DFT results

GW (G₀W₀@r²SCAN) gives Cs$_2$MgF$_4$ (I4/mmm) a calculated band gap of 10.36 eV.

an optimally tuned hybrid with spin-orbit coupling gives AgAuSe (Cmcm) a calculated band gap of 1.17 eV.

r²SCAN+rVV10 gives Ba$_7$O$_4$I$_6$ (P$\bar{1}$) a calculated band gap of 3.23 eV.

r2SCAN meta-GGA gives Pb6As2S9 (P-3) a calculated band gap of 1.30 eV.

HSE06 hybrid DFT gives GaThTaO$_6$ (Cm) a calculated band gap of 5.51 eV.

r²SCAN+D4 predicts that ZnMoTeO$_6$ (P2$_1$2$_1$2) has a calculated band gap of 3.30 eV.

GGA-PBE gives P (I$\bar{4}$3d) a calculated band gap of 0.00 eV. As measured, P (bulk phosphorene (black phosphorus)) has a band gap of 0.3 eV (298 K, bulk).

HSE06 hybrid DFT predicts that KAgPdBr6 (R3) has a calculated band gap of 1.40 eV.

HSE06 hybrid DFT gives Rb$_2$PdBi$_2$ (Cmcm) a calculated band gap of 0.84 eV.

r²SCAN+rVV10 predicts that Ta2O4IBr (Amm2) has a calculated band gap of 0.98 eV.

G0W0 with spin-orbit coupling gives RbTaF$_6$ (R$\bar{3}$m) a calculated band gap of 10.96 eV.

HSE06 hybrid DFT predicts that InPS$_4$ (I$\bar{4}$) has a calculated band gap of 3.50 eV. When it is measured, the band gap is 3.44 eV.

HSE06 hybrid DFT gives Sr$_2$MgO$_2$Br$_2$ (I4/mmm) a calculated band gap of 5.40 eV.

r2SCAN meta-GGA predicts that Mn$_2$Ag$_{15}$O$_3$ (P$\bar{3}$m1) has a calculated band gap of 0.00 eV.

r²SCAN+U+rVV10 gives MgMnCl$_4$ (R$\bar{3}$m) a calculated band gap of 3.84 eV.

HSE06 hybrid DFT predicts that GeI$_4$ (I$\bar{4}$3m) has a calculated band gap of 1.96 eV.